Calculated properties

In the lab, unstrained YSi2 (P6/mmm) shows a volume of 17.71 Å³/atom (diffraction). At the PBEsol level, tetragonal YSi2 (uniaxial strain ε = +3% along [100]) shows a volume of 18.9 Å^3/atom. According to r2SCAN+D3(BJ), RbKCdO2 in I4mm (remark: doubtful: it includes the strain energy of another functional's geometry) has a ΔEf of -1.24 eV/atom. According to r²SCAN, Pb4ZnSe2Te3 in R3m (at the lattice parameters of Pb4CdSe2Te3) (remark: without LO-TO splitting) has a highest Γ-point phonon frequency of 142 1/cm. According to r²SCAN, Al2B6N5P3 in P3m1 (remark: without LO-TO splitting) has a highest Γ-point phonon frequency of 1118 1/cm. In the lab, CsCdCl3 (Pm-3m) shows a = 5.2 Å (diffraction). In the lab, CsCdCl3 (P63/mmc) shows a density of 3.96 g/cm³ (single crystal, measured density). At the PBEsol level, cubic perovskite CsCdCl3 shows an a of 5.208 Å, a density of 4.133 g/cm³ and a mean nearest-neighbor separation of 2.820 Å. According to SevenNet-l3i5 (machine-learned potential), Ta2CuPdAl2 in C2/m has a volume of 15.3 Å^3/atom. According to LDA, PdCuSn2 in Fm-3m has a lowest zone-center optical phonon frequency (negative if imaginary) of 45.80 1/cm. At the rev-vdW-DF2 level, SrCuGe3 in I4mm shows a DOS within ~0.2 eV of EF of 0.265 states/eV per atom. According to LDA, Mg2BiAsO6 in Cmcm (remark: doubtful: it includes the strain energy of another functional's geometry) has a ΔEf of -2.23 eV/atom. According to HSE06, VPd5Zn in P4/mmm has a DOS within ~0.2 eV of EF of 0.210 states/eV per atom, an isotropic shear modulus μ (Hill approximation) of 72.05 GPa, a Young's modulus (Voigt–Reuss–Hill average) of 187.4 GPa, a single-crystal elastic constant C11 of 246.9 GPa, a single-crystal elastic constant C12 of 113.0 GPa and a single-crystal elastic constant C13 of 126.1 GPa. At the HSE06 level, HgGeCl6 in R-3 shows a computed lowest direct bandgap of 2.462 eV. At the HSE06 level, BaPt4Au in P-6m2 shows a DOS within ~0.4 eV of EF of 0.504 states/eV per atom, an isotropic shear modulus μ (Hill approximation) of 62.64 GPa, a Young's modulus (Voigt–Reuss–Hill average) of 164.6 GPa, an ω_max(Γ) of the simulation cell of 196.6 1/cm, a ΔE_mix vs. P6/mmm BaPt5 and P6/mmm BaAu5 of -6.935 meV/atom and a polycrystalline Poisson's ratio ν (Hill average) of 0.314.